Calculated properties

At the MACE-MPA-0 (machine-learned potential) level, GdZn3 in Pmmm (remark: not the ground state) shows a volume of 20.0 Å³/atom. According to GGA-PBE, BaBSiH in P3m1 has a volume of 16.2 Å³/atom. When AsS (P21/c) is measured, the volume is 24.90 Å³/atom (293 K, diffraction). At the LDA level, AsS in Fm-3m shows a volume of 18.0 Å³/atom. At the PET-OMat-S (machine-learned potential) level, NbWTi2O8 in Pm (ε_biax = +1.2% in the (100) plane) shows a volume of 11.6 Å³/atom. Experimentally, WO3 (P4/nmm) has a volume of 13.83 Å³/atom (diffraction). According to PET-MAD-S 1.6 (machine-learned potential), tetragonal tungstic oxide in P4/nmm has a volume of 13.9 Å³/atom. According to r²SCAN, In$_2$GaAlSb$_4$ in Cm has a volume of 32.1 Å³/atom. According to optB88-vdW, Ge$_5$Si$_3$ in Cm has a volume of 22.6 Å³/atom. According to Stillinger-Weber (force field), Zn$_4$S$_2$SeTe in P3m1 (P3m1 ordering, 20% unlike pairs) has a volume of 22.9 Å³/atom. Experiment gives unstrained SrFe2P4O14 (P-1) a volume of 12.15 Å³/atom (298 K, diffraction). At the GGA-PBEsol level, SrFe2P4O14 in P-1 (-3% biaxial strain in the (001) plane) (remark: not the ground state) shows a volume of 11.9 Å³/atom. According to GGA-PBE, PdIr$_3$GeSi in Pmma has a volume of 14.6 Å³/atom. At the SevenNet-l3i5 (machine-learned potential) level, Co$_3$Pd$_2$Ge$_2$Si$_3$ in Cmmm shows a volume of 13.9 Å³/atom. According to PET-OMAD-S (machine-learned potential), Co$_2$NiSi$_6$ in I4/mmm (biaxially strained by +0.8% in the (110) plane) has a volume of 12.7 Å³/atom. According to GGA-PBEsol, TaNbCN in P63mc has a volume of 11.0 Å³/atom. According to GGA-PBEsol, Y2HfSiO7 in Cm has a volume of 14.4 Å³/atom. According to r²SCAN, Sr2HgB2O6 in R-3m (-2% biaxial strain in the (0001) plane) has a volume of 12.9 Å³/atom. According to LDA, WMoN$_2$ in Pmm2 has a volume of 9.8 Å³/atom.